Benchmark for CsSmZnTe3 (Cmcm)

Volume: calculated: HSE06+D3 34.45 Å³/atom; PBE 38.63 Å³/atom; HSE06 38.17 Å³/atom; r2SCAN+rVV10 36.39 Å³/atom; r²SCAN 37.84 Å³/atom | lab: 36.31 Å³/atom (153 K, diffraction)
Density: calculated: r²SCAN 5.34 g/cm³; r2SCAN+rVV10 5.56 g/cm³; PBE 5.24 g/cm³; HSE06+D3 5.88 g/cm³; HSE06 5.3 g/cm³ | lab: 5.575 g/cm³ (orthorhombic, 153 K, calculated from X-ray cell)